Computed values

formula	symmetry	lab value	functional	result
B2 FeCo	-	ordered moment 2.9 μB (for Fe, ordered alloy, neutron diffraction and magnetometer)	DFT (r2SCAN)	largest spin moment on one atom 3.044 μB
h-Al$_2$Ti	-	volume 16.09 Å³/atom (diffraction)	EAM (force field)	volume 16.6 Å³/atom
ScPO$_4$	I-4, No. 82	ScPO4 (I41/amd): volume 10.43 Å³/atom (diffraction)	DFT (r2SCAN)	volume 21.7 Å³/atom
orthorhombic GeS	Pnma	formation enthalpy -69 kJ/mol, or -0.358 eV/atom (298 K)	DFT (LDA)	formation energy -0.38 eV/atom